Computed values

crystal & space group & system & method & remark & calculated band-gap energy [eV] & measured \\
\hline
NaSrAs & P-62m & - & G0W0 with spin-orbit coupling & - & 1.9 & - \\
Zr3SiO8 & I-42m & - & DD-r²SCANH with spin-orbit coupling & - & 6.5 & - \\
Li2Si3O7 & Pbcm & - & HSE06 & - & 7.2 & - \\
YInO3 & Pnma & - & HSE06 & - & 4.3 & YInO3 (P63cm): band gap 3.8 eV (powder, diffuse reflectance edge) \\
Ra4OF6 & P42/nmc & - & DD-RSH-CAM with spin-orbit coupling & - & 6.6 & - \\
Li4SnSe4 & Pmn21 & no spin & r²SCANh & - & 2.8 & - \\
InGeSe & R-3m & - & TASK & - & 1.0 & - \\
GeF2 & P212121 & - & HSE06 with spin-orbit coupling & - & 5.2 & - \\
half-Heusler ErPdSb & - & - & HSE06 & 4f levels left out & 0.4 & band gap 0.28 eV (polycrystal, Arrhenius slope of high-temperature resistivity) \\
Ca4Ta2O9 & P-3c1 & - & HSE06 & - & 6.3 & - \\
MgBe2Se3 & Cc & - & HSE06 & - & 3.5 & - \\
Li3LuP2 & P-3m1 & - & HSE06 & - & 0.8 & - \\
LiBC4N4 & P-43m & - & an optimally tuned hybrid & - & 10.9 & - \\
beta-LiGaO2 & - & - & G0W0 with spin-orbit coupling & - & 6.2 & band gap 5.2 eV \\
LaCu6Ag6 & Immm & - & r2SCAN & - & 0.0 & - \\
Ag4CdGe2S7 & Cc & - & r²SCAN+rVV10 & - & 1.1 & - \\